{"compound": "CaB2SiO6", "space_group": "R-3", "method": "HSE06+BSE", "binding energy of the lowest direct exciton [eV]": 1.384, "energy of the lowest bright exciton [eV]": 7.007, "refractive index at 589 nm with excitons": 1.786}
{"compound": "Y4TeSe3At4", "space_group": "Cm, monoclinic", "method": "rVV10", "shear modulus (Hill average) [GPa]": 5.65, "Young's modulus (Hill average) [GPa]": 15.77, "highest zone-centre vibration of the computed cell [cm⁻¹]": 195.8, "Poisson's ratio (Hill average)": 0.396}
{"compound": "AuLiSi2", "space_group": "P-6m2, hexagonal", "method": "SOGGA", "energy of formation [eV/atom]": 0.65}
{"compound": "Au3Cu5", "space_group": "Cmmm", "system": "+2.4% biaxial strain in the (001) plane", "method": "MACE-MPA-0 (machine-learned potential)", "energy relative to the unstrained cell [meV/atom]": 5.145, "mean in-plane stress, positive in tension [GPa]": 2.195}
{"compound": "Zr2PbGeS6Se2", "space_group": "Cm", "system": "at 1.5 GPa", "method": "HSE06+D3(BJ)", "calculated smallest direct gap [eV]": 1.222}
{"compound": "MgGeP2O8", "space_group": "C2/m, monoclinic", "method": "revTPSS", "remark": "doubtful: it includes the strain energy of another functional's geometry", "energy of formation [eV/atom]": -2.17}
{"compound": "Al2In3P3As2", "space_group": "R3m, rhombohedral", "method": "r²SCAN+rVV10", "remark": "doubtful: it includes the strain energy of another functional's geometry", "energy of formation [eV/atom]": -0.45}
{"compound": "Hg4Cd2SeS5", "space_group": "Cm, monoclinic", "method": "GW (G₀W₀@r²SCAN)", "calculated band gap [eV]": 0.60}
{"compound": "aluminum arsenide (AlAs)", "method": "TASK", "calculated band gap [eV]": 2.46, "expt.": "band gap 2.16 eV"}
{"compound": "AlNaRbCsH6", "space_group": "F-43m, cubic", "system": "+1% biaxial strain in (001), no Poisson relaxation", "method": "r²SCAN", "remark": "without LO-TO splitting", "top optical phonon [cm-1]": 1451}
{"compound": "Zr3C2S", "space_group": "P63/mmc", "method": "MACE-MPA-0 (machine-learned potential)", "elastic constant C44 [GPa]": 139.2, "Poisson's ratio (Hill average)": 0.225, "longitudinal speed of sound in a polycrystal [km/s]": 7.755, "transverse speed of sound in a polycrystal [km/s]": 4.617, "elastic Debye temperature [K]": 622.5}
{"compound": "TaAg3SSe3", "space_group": "R3m, rhombohedral", "system": "-1.5% (0001) biaxial strain", "method": "HSE", "calculated band gap [eV]": 2.42}
{"compound": "NiRu2", "space_group": "I4/mmm, tetragonal", "method": "GGA-PBEsol", "energy of formation [eV/atom]": 0.13}
{"compound": "SnY6SiC2", "space_group": "Fm-3m, cubic", "method": "r²SCAN+SOC", "density of states within about 0.2 eV of the Fermi level [states/eV per atom]": 0.411}
{"compound": "rhombohedral barium titanate", "system": "-0.8% [1-100] uniaxial strain", "method": "PET-OMat-S+D3(BJ) (machine-learned potential)", "energy relative to the unstrained cell [meV/atom]": 0.438, "uniaxial stress, positive in tension [GPa]": -1.298}
{"compound": "Al4SrS7", "space_group": "C2/c, monoclinic", "system": "+1% [010] uniaxial strain", "method": "r²SCAN", "energy relative to the unstrained cell [meV/atom]": 0.456, "uniaxial stress, positive in tension [GPa]": 0.602}
{"compound": "Sr2CdSi", "space_group": "Amm2", "method": "PET-OMAD-S (machine-learned potential)", "bulk modulus [GPa]": 32}
{"compound": "Rh3MgB", "space_group": "Pm-3m, cubic", "method": "LDA", "lowest optical phonon at the zone centre (negative if imaginary) [cm⁻¹]": 112.3}
{"compound": "inverse Heusler Fe2CoSi", "space_group": "F-43m", "method": "HISS", "remark": "doubtful: the run may have ended in a false, metastable or unconverged electronic or spin state", "net moment [μB/atom]": 1.74, "expt.": "saturation moment per atom 1.3 μB (polycrystal, 1.8 K, SQUID magnetometry)"}
{"compound": "SnGeTe2", "space_group": "Pm, monoclinic", "method": "r²SCAN", "volume [Å³/atom]": 30.9}
{"compound": "NiRhWV", "space_group": "Pmmm, orthorhombic", "method": "GGA-PBEsol", "calculated band gap [eV]": 0.00}
{"compound": "Zn2MgSeTe2", "space_group": "Imm2, orthorhombic", "system": "+6.75% [100]/[010] shear strain", "method": "r²SCAN", "energy relative to the unstrained cell [meV/atom]": 5.301, "shear stress [GPa]": 0.901}
{"compound": "wurtzite-derived Mg2PN3", "method": "PET-OMAD-S (machine-learned potential)", "bulk modulus [GPa]": 153}
{"compound": "PdRb2Te2", "space_group": "Immm, orthorhombic", "method": "GGA-PBEsol", "lowest optical phonon at the zone centre (negative if imaginary) [cm⁻¹]": 42.96, "mean lattice thermal conductivity at 300 K [W/(m K)]": 1.299, "mean lattice thermal conductivity at 300 K with a single isotope of each element [W/(m K)]": 1.308}
{"compound": "SnSiGe2", "space_group": "Pmm2, orthorhombic", "system": "pressure: 1.5 GPa", "method": "HSEsol", "calculated band gap [eV]": 0.21}
{"compound": "Pb4S2SeTe", "space_group": "I-4m2, tetragonal", "system": "pressure: 0.5 GPa", "method": "PET-OMAD-S (machine-learned potential)", "volume [Å³/atom]": 28.3}
{"compound": "Ru2CoNi2", "space_group": "C2/m", "method": "GGA-PBEsol", "net moment [μB/atom]": 0.54}
{"compound": "BaSrTe2", "space_group": "P4/mmm", "system": "at 3 GPa", "method": "r²SCAN", "calculated smallest direct gap [eV]": 1.861}
{"compound": "CdBa2B2O6", "space_group": "C2/m, monoclinic", "system": "+3% [010] uniaxial strain", "method": "RS-DDH", "calculated smallest direct gap [eV]": 6.216}
{"compound": "Heusler ScPd2Sn", "space_group": "Fm-3m", "system": "+2% uniaxial strain along [001]", "method": "HSE", "density of states within about 0.2 eV of the Fermi level [states/eV per atom]": 0.362, "mean Fermi velocity [10⁵ m/s]": 6.518}
{"compound": "Cu5YTe", "space_group": "P4/mmm, tetragonal", "method": "r²SCAN", "remark": "doubtful: two programs disagree under PBEsol", "mean distance to the nearest neighbour [Å]": 2.743}
{"compound": "Ti3Ta3Ge2Si", "space_group": "P-62m, hexagonal", "method": "GGA-PBEsol", "energy of formation [eV/atom]": -0.59}